First-principles data

ordered Mg0.5Cd0.5Se in P-4m2, tetragonal
functional: DFT (PBEsol)
computed Eg (direct): 1.420 eV

intermetallic AgAl3 in P-3m1, trigonal
functional: DFT (PBE)
DOS within ~0.2 eV of EF: 0.331 states/eV per atom
mean carrier speed at the Fermi energy: 10.84 10⁵ m/s

Sc2GaN3 in I4/mmm
functional: DFT-LDA
cell volume per atom: 10 Å³ per atom

rock-salt NaCl in Fm-3m, cubic
functional: AM05
mh* (harmonic average over directions): 1.292 m0

Mg3NF3 in Pm-3m
functional: HSE06@PBE
computed band gap: 5.2 eV

lithium barium arsenide (LiBaAs) in P-6m2, hexagonal
functional: MS2
cell volume per atom: 27 Å³ per atom

B1 Ga1 P1 Sb1 in P3m1, trigonal, (0001)-plane biaxial strain: +3%
functional: DFT (PBEsol)
out-of-plane strain ε⊥ for the (0001) orientation: -0.606 %

L10 NbIr
functional: DFT (PBEsol)
DOS within ~0.2 eV of EF: 0.804 states/eV per atom
mean carrier speed at the Fermi energy: 6.226 10⁵ m/s
Voigt–Reuss–Hill shear modulus: 118.0 GPa
Hill Young's modulus EH: 310.6 GPa
elastic stiffness coefficient c11: 474.4 GPa
elastic stiffness coefficient c12: 147.3 GPa
experiment: Young's modulus = 268 GPa (L1_0)

Rb in I4/mmm
functional: PBEsol+D3(BJ)
DOS within ~0.2 eV of EF: 0.874 states/eV per atom
mean carrier speed at the Fermi energy: 7.220 10⁵ m/s
total energy with respect to the body-centered cubic phase: -0.08 meV per atom

Nb2C in P-3m1, at 6 GPa
functional: DFT (PBEsol)
computed band gap: 0.0 eV
experiment: NbC0.5 (alloy, orthorhombic) at ambient pressure: band gap = 0 eV (a metal, no gap)

nickel indium nitride (Ni3InN) in Pm-3m, cubic, constrained to the Ni3CdN lattice
functional: PBE+rVV10L
magnetic moment: 0.0 μB/atom

As1 B2 N1 in P-4m2, tetragonal, +3% uniaxial deformation along [110]
functional: r2SCAN meta-GGA
cell parameter a: 3.028 Å
c-axis length: 4.258 Å
mass density: 4.703 g cm⁻³
mean nearest-neighbour distance: 1.797 Å
shortest bond length from As to its first coordination sphere: 1.983 Å
first-shell As bond distance (max.): 1.983 Å

intermetallic IrHg2 in P4/mmm, tetragonal
functional: PET-OMAD-S (machine-learned potential)
cell volume per atom: 21 Å³ per atom

sphalerite ZnSe
functional: GW (G₀W₀@PBE)
computed Eg (direct): 2.388 eV
experiment: band gap = 2.6 eV (cubic)

magnesium beryllium selenide (MgBeSe2) in P3m1, trigonal
functional: DFT (PBEsol)
mass density: 3.723 g cm⁻³
mean nearest-neighbour distance: 2.312 Å
cell parameter a: 3.879 Å
c-axis length: 6.546 Å
mean distance d_avg of the 4 nearest atoms from the Be site: 2.308 Å

marcasite-type RuAs2 in Pnnm, +1% biaxial strain in the (001) plane
functional: PET-MAD-S 1.6 (machine-learned potential)
wavenumber of the lowest-lying optical phonon at the Brillouin zone centre (negative if imaginary): 128.5 1/cm
average κL at room temperature: 30.81 W/(m K)
κl,avg (300 K, no isotope scattering): 33.98 W/(m K)
experiment: unstrained RuAs2 (Pnnm): thermal conductivity = 16 W/(m K) (polycrystal, 295 K, laser flash)